Calculated properties

At the GGA-PBE level, Pt6FeMn (P4/mmm) shows a volume of 15.0 Å³/atom.
At the r²SCAN level, SrCaZr2O6 (P4mm) shows a volume of 14.3 Å³/atom.
According to PET-OMat-S (machine-learned potential), GaB2N2P (P3m1) (at 5 GPa) has a volume of 9.6 Å³/atom.
According to GFN1-xTB (tight binding), Ga5InN6 (Cm) has a volume of 13.6 Å³/atom.
According to PBE+U, CoCuCsF5 (C2/c) has a volume of 16.6 Å³/atom.
At the vdW-DF-C09 level, SnZnO3 (R3m) shows a volume of 12.1 Å³/atom.
At the PET-OMat-S (machine-learned potential) level, GeSc2Se2Te2 (Imm2) shows a volume of 26.9 Å³/atom.
At the GGA-PBEsol level, PtCo6Mn (P4/mmm) (uniaxially strained by -1% along [110]) (remark: doubtful) shows a volume of 10.9 Å³/atom.
According to r²SCAN, NbW2MoC4 (Pmm2) (at 5 GPa) has a volume of 10.6 Å³/atom.
At the PBE+D3(BJ) level, BiAsTe2 (P3m1) shows a volume of 29.5 Å³/atom.
According to r²SCAN, Zr2BiKO6 (Fm-3m) has a volume of 14.1 Å³/atom.
According to SevenNet-0 (machine-learned potential), ReTlBa2O6 (Fm-3m) has a volume of 17.6 Å³/atom.
At the GGA-PBEsol level, Pt3InAgO8 (R3m) shows a volume of 12.7 Å³/atom.
According to MACE-MPA-0 (machine-learned potential), Ni4Co2FeMn (Pmm2) (uniaxially strained by -2% along [100]) has a volume of 11.3 Å³/atom.
At the PET-OMat-S (machine-learned potential) level, BiLiI4 (Imma) (under biaxial strain of +0.5% in the (001) plane) shows a volume of 41.0 Å³/atom.
At the MEAM (force field) level, CuPt (P4/mmm) shows a volume of 13.5 Å³/atom.
At the GGA-PBEsol level, Bi2Mg2Sr (P-3m1) shows a volume of 31.4 Å³/atom.
Measurements on Li3PO4 (Pmn21) find a volume of 9.72 Å³/atom (diffraction). According to PET-OMat-S+D3(BJ) (machine-learned potential), beta-Li3PO4 has a volume of 9.5 Å³/atom.
At the PBE+D3(BJ) level, Al3InO6 (Cm) (under biaxial strain of -0.5% in the (001) plane) shows a volume of 10.6 Å³/atom.
According to GGA-PBEsol, Al2AuInP4 (Pmm2) has a volume of 21.6 Å³/atom.
At the SevenNet-0 (machine-learned potential) level, AlNiZr (P-62m) shows a volume of 16.1 Å³/atom.
According to GGA-PBEsol, NaLaO2 (R-3m) has a volume of 19.8 Å³/atom.
According to GGA-PBE, TaBiSe4 (Cmmm) has a volume of 28.9 Å³/atom.
According to PET-OMat-S (machine-learned potential), Pd2CoFe (Fm-3m) has a volume of 13.8 Å³/atom.